SG4 run on rhombohedral CaLa2SnO6 [R-3] finished: directionally averaged hole effective mass (harmonic mean) = 1.310 m_0
PET-OMAD-S (machine-learned potential) run on orthorhombic Cu3In2Sn [Amm2] (remark: without LO-TO splitting) finished: maximum zone-center phonon frequency (no LO-TO splitting) = 176 cm⁻¹
r²SCAN run on orthorhombic VSnO4 [Pmc21] (remark: doubtful) finished: directionally averaged hole effective mass (harmonic mean) = 4.261 m_0
r2SCAN+rVV10 run on tetragonal C5H5NO [P41212], 6 GPa finished: calculated E_gap = 3.33 eV
r2SCAN+D3(BJ) run on TiNb2WSe8 [Pmm2] (remark: doubtful) finished: magnetization M = 0.13 Bohr magnetons per atom
HSE06+D3 run on monoclinic FeGaI6 [Cm], 0.5 GPa finished: maximum spin magnetic moment on a single atom = 3.819 Bohr magnetons
rSCAN run on SnZrO3 [P4mm], -1% uniaxial strain along [110] finished: volume = 14.3 Å^3/atom
r²SCAN run on trigonal Pt2PdCo3 [P3m1] finished: calculated E_gap = 0.00 eV
PBEsol run on tetragonal Ti4NiAg [P4/mmm], +1% biaxial strain parallel to (110) finished: electronic density of states near the Fermi level (within about 0.2 eV) = 0.710 states/eV per atom, strain-induced change in total energy = 1.554 meV atom⁻¹, average in-plane stress (σxx + σyy)/2 (tensile > 0) = 1.581 GPa
PBEsol run on trigonal CaHfN2O8 [P-3] finished: C33 = 111.3 GPa, C44 = 39.55 GPa, VRH Poisson's ratio = 0.258, speed of sound (longitudinal, polycrystalline) = 4.809 km/s, aggregate shear-wave velocity VS = 2.747 km/s, Debye temperature from elastic constants = 411.7 K
PET-OMat-S+D3(BJ) (machine-learned potential) run on orthorhombic Ag2SiSeTe2 [Cmc21], +1.6% biaxial strain parallel to (100) finished: strain-induced change in total energy = 1.862 meV atom⁻¹, average in-plane stress (σxx + σyy)/2 (tensile > 0) = 0.678 GPa
optB86b-vdW run on KBrCl6 [C2/m] (remark: doubtful) finished: directionally averaged hole effective mass (harmonic mean) = 1.459 m_0
r²SCAN run on rhombohedral Sc2Rh4ZnPb [R-3m] finished: B0 = 164 GPa
PET-OMAD-S (machine-learned potential) run on orthorhombic Cs3AuGe4 [Pmmn], uniaxial strain ∥ [010]: -1% finished: volume = 34.8 Å^3/atom [measured: unstrained Cs3AuGe4 (Pmmn): volume = 35.69 Å³/atom (diffraction)]
r²SCAN run on orthorhombic Pb4SSe2Te [Imma], ordered Imma structure with 62% unlike-atom pairs finished: directionally averaged hole effective mass (harmonic mean) = 0.115 m_0, relative energy vs. P2/m ordering = 15.74 meV atom⁻¹
r²SCAN run on Cs2CaMnF6 [P4/mmm] finished: maximum spin magnetic moment on a single atom = 4.620 Bohr magnetons